First-principles data

With r2SCAN+D3(BJ), we obtain for phosphorus triiodide [No. 2] (remark: without LO-TO splitting) a maximum zone-center phonon frequency (no LO-TO splitting) of 315 1/cm. With DFT-r2SCAN, we obtain for Cu2YMg [No. 194] (remark: without LO-TO splitting) a maximum zone-center phonon frequency (no LO-TO splitting) of 269 1/cm. Calculations on antifluorite magnesium germanide [No. 225] with DFT-PBEsol (remark: without LO-TO splitting) yield a maximum zone-center phonon frequency (no LO-TO splitting) of 254 1/cm. Calculations on lutetium(III) telluride [No. 11] with SevenNet-0 (machine-learned potential) (remark: without LO-TO splitting) yield a maximum zone-center phonon frequency (no LO-TO splitting) of 139 1/cm. Calculations on CaMg2P2O8 [P-3] (on the lattice of SrMg2P2O8) with DFT-r2SCAN (remark: without LO-TO splitting) yield a maximum zone-center phonon frequency (no LO-TO splitting) of 1160 1/cm. Calculations on LiCdBi [F-43m] with PET-OMAD-S (machine-learned potential) (remark: without LO-TO splitting) yield a maximum zone-center phonon frequency (no LO-TO splitting) of 219 1/cm. Calculations on ZrLi2I6 [No. 148] with HSE06+D3 (remark: without LO-TO splitting) yield a maximum zone-center phonon frequency (no LO-TO splitting) of 254 1/cm. With DFT-PBEsol, we obtain for Mg3SSe2 [No. 71] (-2% isotropic strain within the (001) plane) (remark: without LO-TO splitting) a maximum zone-center phonon frequency (no LO-TO splitting) of 278 1/cm. With optB88-vdW, we obtain for half-Heusler HfPtGe [F-43m] (remark: without LO-TO splitting) a maximum zone-center phonon frequency (no LO-TO splitting) of 180 1/cm. Calculations on Ga4MgAs4Se [No. 160] with DFT-PBEsol (remark: without LO-TO splitting) yield a maximum zone-center phonon frequency (no LO-TO splitting) of 330 1/cm. With r2SCAN+D3(BJ), we obtain for beta-gallium selenide [No. 194] (+1.5% strain applied along the [1-100] axis) (remark: without LO-TO splitting) a maximum zone-center phonon frequency (no LO-TO splitting) of 308 1/cm. When unstrained GaSe (hexagonal layered (beta), P63/mmc) is measured, the highest zone-centre phonon is 306.4 cm⁻¹ (single crystal, Raman scattering). Calculations on infinite-layer SrCuO2 [P4/mmm] with PET-OMAD-S (machine-learned potential) (remark: without LO-TO splitting) yield a maximum zone-center phonon frequency (no LO-TO splitting) of 506 1/cm. Experiment gives SrCuO2 (Cmcm) a highest zone-centre phonon of 580 cm⁻¹ (single crystal, polarized far-infrared reflectivity fit). Calculations on CuAuCa2 [No. 38] with PET-MAD-S 1.6 (machine-learned potential) (remark: without LO-TO splitting) yield a maximum zone-center phonon frequency (no LO-TO splitting) of 194 1/cm. With PET-MAD-S 1.6 (machine-learned potential), we obtain for Zn2ZrO4 [Imma] (remark: without LO-TO splitting) a maximum zone-center phonon frequency (no LO-TO splitting) of 667 1/cm. Calculations on yttrium dialuminide [No. 191] (+1% isotropic strain within the (0001) plane) with DFT (LDA) (remark: without LO-TO splitting) yield a maximum zone-center phonon frequency (no LO-TO splitting) of 356 1/cm. With DFT-HSE06, we obtain for ordered NiAl0.5Ga0.5 [No. 123] (remark: without LO-TO splitting) a maximum zone-center phonon frequency (no LO-TO splitting) of 310 1/cm. With DFT-r2SCAN, we obtain for AlGa2InAs4 [No. 8] (lattice parameters set to InGa2AlP4 values) (remark: without LO-TO splitting) a maximum zone-center phonon frequency (no LO-TO splitting) of 407 1/cm. With DFT-HSE06, we obtain for InV3 [No. 65] (remark: without LO-TO splitting) a maximum zone-center phonon frequency (no LO-TO splitting) of 288 1/cm. Calculations on lithium hexafluorotitanate [No. 162] (+3.38% [0001]/[1-100] shear strain) with DFT-PBEsol (remark: without LO-TO splitting) yield a maximum zone-center phonon frequency (no LO-TO splitting) of 593 1/cm. Calculations on Cd2AgSc [No. 225] (lattice parameters set to ScAgZn2 values) with DFT-HSE06 (remark: without LO-TO splitting) yield a maximum zone-center phonon frequency (no LO-TO splitting) of 275 1/cm. With DFT-PBEsol, we obtain for AuBaAs [No. 187] (remark: without LO-TO splitting) a maximum zone-center phonon frequency (no LO-TO splitting) of 154 1/cm. With SOGGA, we obtain for AgSiP [No. 160] (remark: without LO-TO splitting) a maximum zone-center phonon frequency (no LO-TO splitting) of 539 1/cm. With DFT-r2SCAN, we obtain for CrY2N [No. 166] (+1.5% isotropic strain within the (0001) plane) (remark: without LO-TO splitting) a maximum zone-center phonon frequency (no LO-TO splitting) of 343 1/cm. With DFT-HSE06, we obtain for CoTa2 [No. 140] (+2% isotropic strain within the (110) plane) (remark: without LO-TO splitting) a maximum zone-center phonon frequency (no LO-TO splitting) of 307 1/cm.